Calculated properties

According to DFT (PBEsol), 2H-AlP has an average volume per atom of 20 Å³ per atom.

According to TPSS, the (001) surface of alpha-cristobalite SiO2 [P41212] (5.3 Å film) has an electron affinity χ of 4.3 eV. In experiments on SiO2 (amorphous), the electron affinity is 0.9 eV (298 K).

According to DFT (PBEsol), MnP-type NiSi (100) [No. 62] (film 7.7 angstroms in thickness) has a work function Φ of 4.9 eV. As measured, NiSi (Pnma) has a work function of 4.7 eV.

At the r2SCAN meta-GGA level, AlNTi2 MAX phase (11-20) (film 7.5 angstroms in thickness) shows a work function Φ of 3.3 eV.

At the r2SCAN meta-GGA level, chalcopyrite CdGeAs2 [I-42d] (remark: doubtful: it includes the strain energy of another functional's geometry) shows a ΔH_f of -0.2 eV/atom. Experimentally, it has a formation enthalpy of -64.8 kJ/mol.

At the DFT (PBEsol) level, hexagonal close-packed Ru (10-10) (film 14.0 angstroms in thickness) shows a work function Φ of 4.9 eV. When it is measured, the work function is 4.6 eV (single crystal, (10-10) face, recommended from several methods).

At the DFT (PBE) level, neutral V_Al (next to 6 Al, 3 Nb and 3 Ti) in Al2C2NbTi3 [No. 156] (cell size N_atoms = 32) shows a DOS near E_F (about ±0.4 eV) of 0.478 states/eV per atom.

According to DFT (PBE), Pb4Se5Sn (100) [No. 139] (film 8.6 angstroms in thickness) has a calculated electronic band gap of 0.8 eV.

At the DFT (PBEsol) level, neutral V_Cu in hcp Cu [No. 194] (in-plane strain: +2% biaxial, plane: (0001), cell size: 36 atoms, μ_i = μ_i(pure element)) shows a defect formation energy of 1.2 eV. Experiment gives Cu (fcc, Fm-3m) a vacancy formation energy of 1.24 eV (monovacancy, positron annihilation).

At the DFT (PBEsol) level, Y4As2S3 [P-6m2] shows a Hill shear modulus of 31.83 GPa, a Young's modulus (Voigt–Reuss–Hill average) of 82.78 GPa, an elastic modulus C11 of 116.0 GPa, an elastic modulus C12 of 60.91 GPa, an elastic modulus C13 of 34.06 GPa and an elastic modulus C33 of 132.5 GPa.

According to HSE06@PBE, the (110) surface of HInO2 [Pmn21] (13.6 Å film) has an electron affinity χ of 5.0 eV.

According to DFT (PBEsol), Hf substituting for Ti in TiTaC2 [Pmmn] (1 in 8) has a DOS near E_F (about ±0.4 eV) of 0.295 states/eV per atom.

According to r²SCAN+rVV10, Ge4PbSi3Sn8 [No. 156] (remark: doubtful: it includes the strain energy of another functional's geometry) has a ΔH_f of 0.2 eV/atom.

At the PBEsol+D3 level, Ca2SnGe [Amm2] (remark: doubtful: it includes the strain energy of another functional's geometry) shows a ΔH_f of -0.7 eV/atom.

At the r2SCAN meta-GGA level, CrNaSe2 (11-20) [No. 166] (film 5.5 angstroms in thickness) shows a magnetic moment per atom of 0.8 μB/atom.

At the r2SCAN meta-GGA level, B2 RuSc (110) (film 18.2 angstroms in thickness) shows a calculated electronic band gap of 0.0 eV.

At the DFT (PBEsol) level, the (100) surface of PdNi4 [C2/m] (7.2 Å film) shows a DOS near E_F (about ±0.2 eV) of 1.747 states/eV per atom, a degree of spin polarisation around E_F of -79.42 % and a highest spin magnetic moment among all atomic sites of 0.768 μ_B.

At the vdW-DF-cx level, Ga_Al in AlNiZr [No. 189] (16.7% Ga doping) shows a DOS near E_F (about ±0.4 eV) of 0.581 states/eV per atom.

At the WC level, CdS (10-10) [No. 186] (film 10.9 angstroms in thickness) shows a VBM depth below vacuum of 5.9 eV. Measurements on CdS (phase not stated) find an ionisation energy of 7.26 eV (photothreshold).

At the DFT-LDA level, 1T-PtSe2 [No. 164] (with -1.5% equibiaxial strain applied parallel to (0001)) shows a DOS near E_F (about ±0.4 eV) of 0.272 states/eV per atom.

According to SevenNet-0 (machine-learned potential), laurite (RuS2) has an average volume per atom of 15 Å³ per atom. Experimentally, RuS2 (Pa-3) has a volume of 14.72 Å³/atom (diffraction).

At the DFT-LDA level, Cd3MgO4 (010) [No. 38] (film 8.6 angstroms in thickness) shows an electron affinity χ of 5.0 eV.

At the DFT (PBE) level, cubic perovskite F3KMg [No. 221] shows an a-axis length of 4.051 Å. As measured, it has a = 3.986 Å (diffraction).

At the DFT (PBE) level, the (001) surface of HfTiSi4 [C2/m] (14.5 Å film) shows a calculated electronic band gap of 0.0 eV.